antifluorite K2Se, on the lattice of K2S | PET-MAD-S 1.6+D3(BJ) (machine-learned potential) (remark: without LO-TO splitting) | top zone-centre optical mode: 160 cm-1
GaN in P63/mmc | rVV10 (remark: without LO-TO splitting) | top zone-centre optical mode: 699 cm-1 [experiment: GaN (F-43m): highest zone-centre phonon = 552 cm⁻¹]
SrSc2ZrO6 in R32 | MACE-MPA-0 (machine-learned potential) (remark: without LO-TO splitting) | top zone-centre optical mode: 705 cm-1
Ba2ZrSnO6 in P4/mmm | PBE (remark: without LO-TO splitting) | top zone-centre optical mode: 672 cm-1
Zn3S2Se in P3m1, +2.4% biaxial strain in the (0001) plane | PBEsol (remark: without LO-TO splitting) | top zone-centre optical mode: 326 cm-1
SnGe in F-43m, at 6 GPa | GFN1-xTB (tight binding) (remark: without LO-TO splitting) | top zone-centre optical mode: 261 cm-1
MgZnRh4O8 in F-43m | SevenNet-0+D3(BJ) (machine-learned potential) (remark: without LO-TO splitting) | top zone-centre optical mode: 557 cm-1
SnSi2Ge3 in Imm2, +2.4% biaxial strain in the (001) plane | GFN1-xTB (tight binding) (remark: without LO-TO splitting) | top zone-centre optical mode: 337 cm-1
beta-SiC | PBEsol (remark: without LO-TO splitting) | top zone-centre optical mode: 788 cm-1 [experiment: highest zone-centre phonon = 797.5 cm⁻¹ (3C (zinc blende), 292 K, FTIR reflectance)]
wurtzite AlN in P63mc | PBE (remark: without LO-TO splitting) | top zone-centre optical mode: 706 cm-1 [experiment: AlN (F-43m): highest zone-centre phonon = 646 cm⁻¹ (film, infrared spectroscopic ellipsometry)]
SnSi5 in P3m1, +0.5% biaxial strain in the (0001) plane | PET-MAD-S 1.6 (machine-learned potential) (remark: without LO-TO splitting) | top zone-centre optical mode: 493 cm-1
Hf2ZrS6 in P-3m1, -0.75% uniaxial strain along [1-100] | PBE+D3(BJ) (remark: without LO-TO splitting) | top zone-centre optical mode: 349 cm-1
ordered YSc0.5In0.5N2 in C2/m, +2.4% uniaxial strain along [001] | PBEsol (remark: without LO-TO splitting) | top zone-centre optical mode: 562 cm-1
ordered SnS0.5Se0.5 in P4/mmm | r²SCAN (remark: without LO-TO splitting) | top zone-centre optical mode: 94 cm-1
Ba2RuTaO6 in P4/mmm | PET-OMat-S (machine-learned potential) (remark: without LO-TO splitting) | top zone-centre optical mode: 688 cm-1
rhombohedral Bi2Se3 in R-3m, at 1.5 GPa | MACE-MPA-0+D3(BJ) (machine-learned potential) (remark: without LO-TO splitting) | top zone-centre optical mode: 198 cm-1 [experiment: Bi2Se3 (R-3m) at ambient pressure: highest zone-centre phonon = 173 cm⁻¹ (Raman)]
IrO2, atomically thin sheet, +1% biaxial strain in its plane | MACE-MPA-0 (machine-learned potential) (remark: without LO-TO splitting) | top zone-centre optical mode: 484 cm-1
Zr2SSe3 in P3m1 | GFN1-xTB (tight binding) (remark: doubtful: it relaxed to a cell whose proportions differ from the given one's by over 8%; without LO-TO splitting) | top zone-centre optical mode: 284 cm-1
InGaPAs in Pmm2 | PBEsol (remark: without LO-TO splitting) | top zone-centre optical mode: 318 cm-1
InGaAlP3 in Imm2, +1% biaxial strain in the (001) plane | PBE (remark: without LO-TO splitting) | top zone-centre optical mode: 409 cm-1
Pb2ZrRuO6 in Fm-3m | MACE-MPA-0 (machine-learned potential) (remark: without LO-TO splitting) | top zone-centre optical mode: 756 cm-1
CaAl2Si2 in P-3m1 | PBEsol (remark: without LO-TO splitting) | top zone-centre optical mode: 389 cm-1
CuCoNi2 in F-43m | SevenNet-l3i5 (machine-learned potential) (remark: without LO-TO splitting) | top zone-centre optical mode: 273 cm-1
ZrGe2SiO8 in Cmmm, -0.8% biaxial strain in the (001) plane | PBEsol (remark: without LO-TO splitting) | top zone-centre optical mode: 858 cm-1